crystal & symmetry & case & method & remark & result & measured \\
\hline
NaCl-type ytterbium monoselenide & - & - & DFT-LDA & - & density of states N(E) averaged over approximately E$_{F}$ ± 0.2 eV 0.684 states/eV per atom; Fermi velocity averaged over the Fermi surface 1.459 10⁵ m/s & - \\
AlB2-type molybdenum diboride & - & - & r²SCAN & - & average volume per atom 8.8 Å³/atom & volume = 8.14 Å³/atom (diffraction) \\
aluminum phosphide & F-43m, no. 216 & lattice fixed to that of AlAs & GGA-PBE & - & calculated band gap E$_{g}$ 1.83 eV & unstrained AlP (F-43m): band gap = 2.45 eV (300 K) \\
Ga$_{3}$ScO$_{6}$ & R3, no. 146 & - & GFN1-xTB (tight binding) & - & average volume per atom 10.1 Å³/atom & - \\
HAlO2 & Cmc21 & +1.6% biaxial strain in the (010) plane, other dimensions held & DFT-LDA & - & calculated minimum direct energy gap 5.124 eV & - \\
LiSrN & P4$_{2}$/mmc, no. 131 & - & PET-MAD-S 1.6 (machine-learned potential) & - & average volume per atom 18.0 Å³/atom & - \\
B4N3As & Cm & - & r²SCAN & - & density ρ 4.315 g/cc; ⟨d$_{NN}$⟩ 1.636 angstrom; a-axis length 9.234 angstrom; length of lattice vector b 2.777 angstrom; unit cell dimension c 4.887 angstrom; β angle of the conventional unit cell 100.4 deg & - \\
MgNi$_{4}$PbSi$_{2}$ & P-6m2, no. 187 & - & GGA-PBEsol & - & enthalpy of formation -0.35 eV atom⁻¹ & - \\
β-lithium aluminum hydride & - & - & GW (G₀W₀@PBEsol) & - & calculated band gap E$_{g}$ 5.48 eV & - \\
MnFe$_{3}$Co$_{4}$ & Cm, no. 8 & - & GGA-PBEsol & - & magnetic moment 2.11 μ_B/atom & - \\
baddeleyite-type TiO2 & P21/c & -1% biaxial strain in the (010) plane & GGA-PBEsol & - & a-axis length 4.739 angstrom; length of lattice vector b 4.907 angstrom; unit cell dimension c 4.955 angstrom; density ρ 4.675 g/cc; ⟨d$_{NN}$⟩ 1.925 angstrom; min. Ti–1NN distance 1.886 angstrom & unstrained TiO2 (akaogiite, P21/c): density = 4.72 g/cm³ \\
Ge$_{2}$SSe & R-3m, no. 166 & - & GGA-PBEsol & without LO-TO splitting & highest phonon wavenumber at q = 0 (without LO–TO splitting) 202 1/cm & - \\
LaBiAl2O6 & R32 & +2.25% shear strain between [1-100] and [0001] & WC & doubtful: the cells may differ in a second way, such as a distortion that only some of them made, so their differences needn't come from the stated change & m$_{e}$* 0.33 m_0 & - \\
MnCo$_{3}$Cr$_{8}$O$_{16}$ & P-4m2, no. 115 & - & PBE+U & - & enthalpy of formation -2.18 eV atom⁻¹ & - \\
Cs$_{2}$AgInI$_{6}$ & Fm-3m, no. 225 & - & GGA-PBEsol & - & average volume per atom 40.1 Å³/atom & - \\
Ti$_{3}$Al$_{3}$C$_{5}$ & P6$_{3}$/mmc, no. 194 & - & PET-OMAD-S (machine-learned potential) & - & c$_{44}$ 165.2 GPa; Poisson's ratio from the Hill-averaged bulk and shear moduli 0.210; polycrystalline longitudinal elastic wave velocity v$_{l}$ 9.915 km/s; aggregate shear-wave velocity V$_{S}$ 6.004 km/s; elastic Debye temperature θ$_{D}$ 901.1 K & - \\
strontium zirconate & R3m, no. 160 & - & DFT-LDA & - & average volume per atom 13.7 Å³/atom & SrZrO3 (Pnma): volume = 13.79 Å³/atom (diffraction) \\
BaLa2Fe2O7 & I4/mmm & - & PBE+U & - & enthalpy of formation -2.91 eV atom⁻¹ & - \\
HfTiSi4 & Amm2 & - & GGA-PBEsol & - & calculated band gap E$_{g}$ 0.00 eV & - \\
Ga$_{4}$PAs$_{3}$ & P3m1, no. 156 & - & revPBE & - & calculated minimum direct energy gap 0.328 eV & Ga4PAs3 (alloy, F-43m): band gap = 1.72 eV (film, photoluminescence) \\
Li$_{6}$CoMnN$_{4}$ & I222, no. 23 & (001) biaxial strain, ε = -1.5% & GGA-PBEsol & doubtful & a-axis length 4.561 angstrom; length of lattice vector b 4.680 angstrom; unit cell dimension c 9.413 angstrom; density ρ 3.496 g/cc; ⟨d$_{NN}$⟩ 1.947 angstrom; min. Li–1NN distance 1.993 angstrom & - \\
SiGe & R-3m, no. 166 & (11-20) biaxial strain, ε = -0.5% & GGA-PBEsol & - & lowest optical phonon frequency at Γ (imaginary shown as negative) 73.20 1/cm & - \\
SnGe$_{2}$Si$_{3}$N$_{8}$ & Pm, no. 6 & -1% [001] uniaxial strain & PET-OMat-S (machine-learned potential) & - & average volume per atom 12.1 Å³/atom & - \\
NaCl-type sodium hydride & - & -1.2% [001] uniaxial strain & GGA-PBEsol & - & density ρ 1.459 g/cc; ⟨d$_{NN}$⟩ 2.367 angstrom; min. Na–1NN distance 2.367 angstrom; maximum first-shell bond length around sodium 2.402 angstrom; mean ε$_{trans}$ 0.254 % & unstrained NaH (rock salt, Fm-3m): density = 1.38 g/cm³ (direct determination) \\
SnSi$_{11}$ & C222, no. 21 & (001) biaxial strain, ε = +1.5% & GFN1-xTB (tight binding) & - & average volume per atom 17.6 Å³/atom & - \\
Cu$_{2}$HOI & Pnma, no. 62 & - & GGA-PBEsol & without LO-TO splitting & highest phonon wavenumber at q = 0 (without LO–TO splitting) 3484 1/cm & - \\
La$_{4}$Se$_{3}$S$_{2}$O$_{2}$ & Amm2, no. 38 & - & GGA-PBE & - & m$_{e}$* 0.42 m_0 & - \\
MgSi$_{2}$O$_{4}$ & Imma, no. 74 & - & DFT-LDA & - & density ρ 3.325 g/cc; ⟨d$_{NN}$⟩ 1.778 angstrom; a-axis length 5.266 angstrom; length of lattice vector b 6.963 angstrom; unit cell dimension c 7.871 angstrom; mean first-shell distance at the Si site 1.922 angstrom & - \\
InGaAsSb & R3m, no. 160 & uniaxial strain ∥ [11-20]: +1.5%, transverse dimensions constant & GGA-PBEsol & - & calculated band gap E$_{g}$ 0.00 eV & - \\
K6TaNbSe8 & R3 & - & PET-MAD-S 1.6 (machine-learned potential) & - & isotropic shear modulus μ (Hill approximation) 6.74 GPa; Young's modulus (Voigt–Reuss–Hill average) 17.88 GPa; c$_{11}$ 24.62 GPa; c$_{12}$ 15.13 GPa; c$_{13}$ 11.78 GPa; c$_{33}$ 28.66 GPa & - \\
KLaHfTiO$_{6}$ & F-43m, no. 216 & under 9 GPa & GGA-PBEsol & - & calculated band gap E$_{g}$ 2.46 eV & - \\
Ge₆Mn₃Nb₃Y & P6mm & - & MACE-MPA-0 (machine-learned potential) & - & c$_{44}$ 82.55 GPa; Poisson's ratio from the Hill-averaged bulk and shear moduli 0.254; polycrystalline longitudinal elastic wave velocity v$_{l}$ 5.690 km/s; aggregate shear-wave velocity V$_{S}$ 3.270 km/s; elastic Debye temperature θ$_{D}$ 418.2 K & - \\